{"compound": "HfTe3", "space_group": "C2/m", "method": "rev-vdW-DF2", "theoretical bandgap [eV]": 0.00}
{"compound": "Rb2Li2TiS4", "space_group": "#21", "method": "HSE06", "theoretical bandgap [eV]": 3.49}
{"compound": "HgIn2S4", "space_group": "#82", "measured": "HgIn2S4 (Fd-3m): band gap = 1.67 eV (10 K, optical transmission)", "method": "HSE06", "theoretical bandgap [eV]": 2.12}
{"compound": "LaTh3", "space_group": "#221", "method": "r2SCAN+rVV10", "theoretical bandgap [eV]": 0.00}